Simulation summary

We ran DFT (PBE) on Mn$_2$CoAgSb$_2$ (space group R3m) (-3% strain applied along the [11$\bar{2}$0] axis) and found that its volume per atom is 19.0 A^3/atom.
We ran PET-OMat-S (machine-learned potential) on GeSb$_2$Te$_4$ (space group I$\bar{4}$m2) and found that its volume per atom is 32.4 A^3/atom.
We ran DFT (PBE) on Ta$_2$WAl$_9$ (space group Fmmm) and found that its volume per atom is 15.7 A^3/atom.
When CdS (space group P63mc) (+0.5% biaxial strain in the (10-10) plane) is calculated with DFT (PBEsol), the volume per atom is 24.9 A^3/atom. When unstrained CdS (F-43m) is measured, the volume is 24.81 Å³/atom (diffraction).